First-principles data

compound, space group, method, result, lab value
tetragonal LiPa3O8, "I4/mmm, No. 139", B3LYP, calculated minimum direct band gap 4.45 eV; calculated density 8.95 g/cc; formation energy ΔE_cp relative to the most competing phases 17 meV per atom, -
rhombohedral CaSn2N2, "R-3m, No. 166", HSE06, calculated minimum direct band gap 1.92 eV, -
hexagonal ThS2, "P6_3/mmc, No. 194", HSE06+D3, calculated minimum direct band gap 1.57 eV; calculated E_g^SOC 1.26 eV; calculated density 6.20 g/cc; formation energy ΔE_cp relative to the most competing phases 569 meV per atom, ThS2 (Pnma): density = 7.3 g/cm³ (pycnometry)
AgCuCdSiSe4, I-4, HSE06, calculated minimum direct band gap 1.69 eV, -
NaBaLaSiO5, Ima2, HSE06, calculated minimum direct band gap 5.66 eV, -
rhombohedral PbMg3Mo6O16, "R-3m, No. 166", r²SCAN, calculated minimum direct band gap 1.61 eV, -
tetragonal Ti2Ir2SnTe, "P-4m2, No. 115", r²SCAN, calculated minimum direct band gap 1.05 eV, -
monoclinic Y3AlO6, "P2_1/c, No. 14", HSE06, calculated minimum direct band gap 6.53 eV, -
tetragonal Hg2GeSe4, "I-4, No. 82", HSE06, calculated minimum direct band gap 1.25 eV; calculated E_g^SOC 1.12 eV, "band gap = 1.17 eV (powder, UV-vis diffuse reflectance), band gap = 1.17 eV (low-temperature tetragonal)"
orthorhombic Be2WO4N3F2, "Cmc2_1, No. 36", r²SCAN+rVV10, calculated minimum direct band gap 5.35 eV, -
monoclinic Ta2NbO4(PO4)2F, "P2_1/c, No. 14", HSE06, calculated minimum direct band gap 4.29 eV; calculated E_g^SOC 4.26 eV, -
α-Bi2Sn2O7, "Cc, No. 9", HSE06, calculated minimum direct band gap 3.77 eV; calculated E_g^SOC 3.35 eV, "Bi2Sn2O7 (phase not stated): optical gap = 2.75 eV (Tauc plot, hydrothermal powder, UV-vis diffuse reflectance)"
monoclinic Y2IrO6, "P2_1/c, No. 14", HSE06, calculated minimum direct band gap 1.85 eV, -
raspite-type PbWO4, -, HSE06, calculated minimum direct band gap 3.95 eV; calculated E_g^SOC 3.75 eV, "optical gap = 3.75 eV (6 K, exciton band from reflectance with Kramers-Kronig analysis)"
monoclinic AcTe2, "P2_1/c, No. 14", HSE06, calculated minimum direct band gap 1.09 eV; calculated E_g^SOC 0.32 eV, -
Ge2O3, R-3, HSE06, calculated minimum direct band gap 4.53 eV; calculated E_g^SOC 4.16 eV, -
tetragonal Hg2CdZnTe4, "I-42m, No. 121", HSE06, calculated minimum direct band gap 0.84 eV; calculated E_g^SOC 0.54 eV, -
triclinic BaSrC3, "P-1, No. 2", HSE06, calculated minimum direct band gap 1.17 eV; calculated E_g^SOC 1.12 eV, -
monoclinic Ag3PaO4, "C2/m, No. 12", HSE06, calculated minimum direct band gap 1.89 eV, -
tetragonal BeHgSi2As4, "I-4, No. 82", HSE06, calculated minimum direct band gap 1.87 eV; calculated density 5.51 g/cc, -
NaLaTi2O6, Pmn21, r²SCANh, calculated minimum direct band gap 3.49 eV; calculated density 5.13 g/cc; formation energy ΔE_cp relative to the most competing phases 23 meV per atom, -
orthorhombic Ba3ZnO4, "Pmc2_1, No. 26", HSE06, calculated minimum direct band gap 3.25 eV, -
cubic Sr3BiI3, "Pm-3m, No. 221", HSE06, calculated minimum direct band gap 1.85 eV; calculated E_g^SOC 1.34 eV, -
rhombohedral Sc6TeO12, "R-3, No. 148", HSEsol, calculated minimum direct band gap 5.66 eV; calculated E_g^SOC 5.67 eV; calculated density 4.66 g/cc; formation energy ΔE_cp relative to the most competing phases -24 meV per atom, -
triclinic LiScHf4Zr15O39, "P1, No. 1", HSE06, calculated minimum direct band gap 2.19 eV, -
GaTa4Te8, R3m, HSE06, calculated minimum direct band gap 0.68 eV, -
orthorhombic ScVO4, "Pnma, No. 62", HSE06, calculated minimum direct band gap 4.82 eV, "ScVO4 (I41/amd): optical gap = 3.49 eV (77 K, lowest band of the luminescence excitation spectrum)"
triclinic Li10Ni9Ta4O24, "P1, No. 1", HSE06, calculated minimum direct band gap 5.17 eV, -
rhombohedral KNaBi2Te4, "R-3m, No. 166", r²SCAN+rVV10, calculated minimum direct band gap 1.70 eV, -
hexagonal Cs2NaAs, "P6_3/mmc, No. 194", HSE06, calculated minimum direct band gap 0.99 eV; calculated E_g^SOC 0.91 eV, -
KLi2Sb, Fm-3m, HSE06, calculated minimum direct band gap 2.38 eV; calculated E_g^SOC 1.82 eV, -
Cs3KAu4, P4/mmm, HSE06, calculated minimum direct band gap 1.27 eV; calculated E_g^SOC 0.39 eV, -